DFT results

We ran r²SCAN with independent particles and HSE06's gap, where absorption reaches 1 per μm on Cu1 La1 O1 S1 in #129 (on the r2SCAN structure) and found that its computed Eg (optical) is 3.01 eV. As measured, it has a band gap of 3.1 eV (298 K).
When cubic CsSnCl3 (on the r2SCAN+rVV10 structure) is calculated with G0W0 and the Wannier-Mott model, for the lowest exciton, which may be dark or indirect (remark: with the binding by the Wannier–Mott model), the computed Eg (optical) is 1.84 eV. Measurements on it find an optical gap of 2.83 eV (at room temperature, by diffuse reflectance, on a powder).
We ran r²SCAN with independent particles and HSE06's gap, where absorption reaches 1 per μm on beta-Ag2MoO4 (on the r2SCAN structure) and found that its computed Eg (optical) is 4.04 eV. Experimentally, it has an optical gap of 3.38 eV (the highest of five samples, the lowest being 3.30 eV, at an unstated temperature, by diffuse reflectance, on a powder).
When rhombohedral B4C (on the r2SCAN structure) is calculated with G0W0 and the Bethe-Salpeter equation, for the lowest exciton, which may be dark or indirect, the computed Eg (optical) is 2.50 eV. Experiment gives it a band gap of 2.1 eV (rhombohedral, 298 K, listed as direct).
We ran r²SCAN+rVV10 with independent particles and HSE06's gap, where absorption reaches 1 per μm on rhombohedral Sb2Te3 in #166 (on the r2SCAN+rVV10 structure) and found that its computed Eg (optical) is 0.59 eV. Experimentally, it has a band gap of 0.3 eV (rhombohedral).
When Cs1 Se3 Y1 Zn1 in #63 (on the r2SCAN+rVV10 structure) is calculated with G0W0 and the Bethe-Salpeter equation, for the lowest exciton, which may be dark or indirect, the computed Eg (optical) is 3.44 eV. Experimentally, it has a band gap of 2.41 eV (orthorhombic, single crystal, (010) face).
When chalcopyrite CuAlSe2 in #122 (on the r2SCAN structure) is calculated with r²SCAN with independent particles and HSE06's gap, where absorption reaches 1 per μm, the computed Eg (optical) is 2.43 eV. Measurements on it find a band gap of 2.65 eV (chalcopyrite, 110 K, direct).
We ran r²SCAN with independent particles and G0W0's gap, where absorption reaches 1 per μm on α-NbO2 (on the r2SCAN structure) (remark: by direct transitions alone, 0.20 eV above the indirect gap) and found that its computed Eg (optical) is 1.46 eV. In the lab, it shows a band gap of 0.88 eV.
We ran G0W0 and the Bethe-Salpeter equation, for the lowest exciton, which may be dark or indirect on vacancy-ordered double perovskite Cs2TeBr6 (on the r2SCAN+rVV10 structure) (remark: estimated for the indirect exciton, with the direct one at 3.27 eV) and found that its computed Eg (optical) is 2.95 eV. Experiment gives Cs2TeBr6 (Fm-3m) an optical gap of 2.2 eV (optical).
When 2H-GaS (on the r2SCAN+rVV10 structure) is calculated with r²SCAN+rVV10 with independent particles and G0W0's gap, where absorption reaches 1 per μm (remark: by direct transitions alone, 0.50 eV above the indirect gap), the computed Eg (optical) is 3.27 eV. When GaS (P63/mmc) is measured, the band gap is 2.58 eV (2H beta layered hexagonal, 300 K, optical absorption).
When O21 Pb4 Se6 V2 in #43 (on the r2SCAN structure) is calculated with r²SCAN with independent particles and HSE06's gap, where absorption reaches 1 per μm, the computed Eg (optical) is 3.67 eV.
When antifluorite Mg2Ge in Fm-3m (on the r2SCAN structure) is calculated with G0W0 and the Wannier-Mott model, for the lowest exciton, which may be dark or indirect (remark: estimated for the indirect exciton, with the direct one at 1.91 eV, and with the binding by the Wannier–Mott model), the computed Eg (optical) is 0.75 eV. Experiment gives it a band gap of 0.54 eV (antifluorite, 298 K, indirect).